Computed values

Hf2InP (space group P63/mmc), +1.5% biaxial strain in the (0001) plane | DFT-PBEsol | atomic volume 20 Å³ per atom
Ag2GeSiTe4 (space group Fmm2) | DFT-PBEsol | atomic volume 29 Å³ per atom
SrMnSO6 (space group P312, No. 149) | DFT-PBEsol | atomic volume 12 Å³ per atom
tungsten digermanide (space group I4/mmm, No. 139), +2.4% (001) biaxial strain | DFT-PBEsol | atomic volume 15 Å³ per atom
PtTi (space group R-3m, No. 166) | DFT-r2SCAN | atomic volume 16 Å³ per atom; vs observed: PtTi (Pm-3m): volume = 16.26 Å³/atom (diffraction)
Ca2CoZnO6 (space group C2/m, No. 12) | DFT-PBEsol | atomic volume 11 Å³ per atom
ordered Ge0.5Si2Sn0.5C2 (space group I-4, No. 82) | DFT-r2SCAN | atomic volume 13 Å³ per atom
MnFePtCo (space group Imm2, No. 44), uniaxial strain ε = -3.6% along [100] | SevenNet-l3i5 (machine-learned potential) | atomic volume 12 Å³ per atom
FeIr4 (space group C2/m), -2% biaxial strain in the (001) plane | PET-OMat-S (machine-learned potential) | atomic volume 13 Å³ per atom
alpha-chromium metal | PET-MAD-S 1.6 (machine-learned potential) | atomic volume 11 Å³ per atom; vs observed: volume = 11.99 Å³/atom (diffraction)
Cs2CdGeO4 (space group I-4, No. 82) | DFT-PBEsol | atomic volume 19 Å³ per atom
Ba3Cu4Sb4 (space group C2/m, No. 12), at 8 gigapascals | DFT-PBEsol | atomic volume 23 Å³ per atom
C3H9Br2IS (space group C2/c, No. 15), at 4 gigapascals | DFT-r2SCAN | atomic volume 12 Å³ per atom; vs observed: C3H9Br2IS (C2/c) at ambient pressure: volume = 15.46 Å³/atom (293 K, diffraction)
Cs2UO2Cl4 (space group C2/m), +2.25% biaxial strain in the (001) plane | DFT-PBEsol | atomic volume 29 Å³ per atom; vs observed: unstrained Cs2UO2Cl4 (C2/m): volume = 28.58 Å³/atom (100 K, diffraction)
Pt4AgPdPb2 (space group I4/mmm, No. 139) | DFT-PBEsol | atomic volume 17 Å³ per atom
Ni2GeS4 (space group Fd-3m) | r²SCAN+SOC | atomic volume 17 Å³ per atom
ordered TiSi0.5Ge0.5 (space group C2/m, No. 12), -0.5% (100) biaxial strain | DFT-PBEsol | atomic volume 15 Å³ per atom
CaZnGe (space group P6_3/mmc, No. 194) | BEEF-vdW | atomic volume 23 Å³ per atom
TaNbSe (space group P4mm, No. 99), P4mm chemical order, 54% hetero-pairs | r²SCAN+D3(BJ) | atomic volume 19 Å³ per atom
AuH4WNTe4 (space group I-4, No. 82) | rev-vdW-DF2 | atomic volume 21 Å³ per atom
YInRu2O7 (space group Imma, No. 74) | DFT-PBEsol (remark: not the ground state; doubtful) | atomic volume 11 Å³ per atom
In (space group Im-3m) | DFT-PBEsol | atomic volume 26 Å³ per atom; vs observed: In (I4/mmm): volume = 25.49 Å³/atom (diffraction)
Rh2Pt3Cu2 (space group R3m, No. 160), at 16 gigapascals | PET-MAD-S 1.6 (machine-learned potential) | atomic volume 13 Å³ per atom
C18H8N4O2 (space group C2/m), at 2 GPa | DFT (LDA) | atomic volume 8 Å³ per atom; vs observed: C18H8N4O2 (C2/m) at ambient pressure: volume = 10.04 Å³/atom (296 K, diffraction)
C6HBr2N3O6 (space group C2, No. 5), at 4.5 gigapascals | rVV10 | atomic volume 12 Å³ per atom; vs observed: C6HBr2N3O6 (C2) at ambient pressure: volume = 14.61 Å³/atom (296 K, diffraction)
Sc4C3 (space group I-43d, No. 220), +1% (001) biaxial strain | PET-OMat-S+D3(BJ) (machine-learned potential) | atomic volume 13 Å³ per atom
Pb2CdSn3S6 (space group C2/m, No. 12) | DFT-PBEsol | atomic volume 24 Å³ per atom
GdCoPb5 (space group P4/mmm, No. 123), -1% (001) biaxial strain | HISS | atomic volume 27 Å³ per atom
Sr2MgSe3 (space group P-3m1) | PET-OMAD-S (machine-learned potential) | atomic volume 26 Å³ per atom
antifluorite magnesium methanide, uniaxial strain ε = -2% along [111] | vdW-DF-cx | atomic volume 14 Å³ per atom
ScBiS3 (space group P-1, No. 2) | DFT-r2SCAN | atomic volume 25 Å³ per atom
Fe7Pt (space group Cmmm, No. 65), -2% (010) biaxial strain | MEAM (force field) (remark: doubtful: it relaxed to a cell whose proportions differ from the given one's by over 8%) | atomic volume 12 Å³ per atom